- MoZrN2 (space group Amm2, orthorhombic): GGA-PBEsol phonon-limited resistivity at 300 K 39.5 μΩ cm
- Na2WO4 (space group I-42m): MACE-MPA-0 (machine-learned potential) volume 20.0 Å³/atom; vs observed: Na2WO4 (Fd-3m): volume = 13.59 Å³/atom (298 K, diffraction)
- RhHf (space group Cmcm, orthorhombic): r2SCAN+rVV10 computed band gap 0.00 eV; vs observed: RhHf (phase not stated): band gap = 0 eV (a metal, no gap)
- Pb2PdLaSi (space group I4mm, tetragonal): GGA-PBEsol volume 24.0 Å³/atom
- Mn2CSb (space group P6_3/mmc, hexagonal), cell parameters taken from Nb2CSb: SevenNet-0 (machine-learned potential) lowest optical phonon at the zone centre (negative if imaginary) -36.51 cm⁻¹
- Li3N (space group Pm-3m, cubic): GGA-PBEsol volume 14.3 Å³/atom; vs observed: Li3N (P6/mmm): volume = 11.36 Å³/atom (diffraction)
- TaNb2C2 (space group C2/m): GGA-PBEsol volume 12.6 Å³/atom
- MgGeN2 (space group R-3m, rhombohedral), under biaxial strain of -2% in the (10-10) plane: HSE computed band gap 3.88 eV; vs observed: MgGeN2 (Pna21): band gap = 4.28 eV (film, optical transmittance)
- Ga4Cu2Fe (space group I4/mmm, tetragonal), under biaxial strain of -3% in the (100) plane, other dimensions fixed: HSE computed band gap 0.00 eV
- Al3Ga2N3As2 (space group Imm2, orthorhombic): SCAN (remark: doubtful: it includes the strain energy of another functional's geometry) energy of formation -0.61 eV/atom
- AgBa2O2Br (space group R-3m, rhombohedral): GGA-PBEsol volume 26.2 Å³/atom
- TaNbCo6 (space group Fm-3m), +3% biaxial strain in the (110) plane: HSE volume 12.0 Å³/atom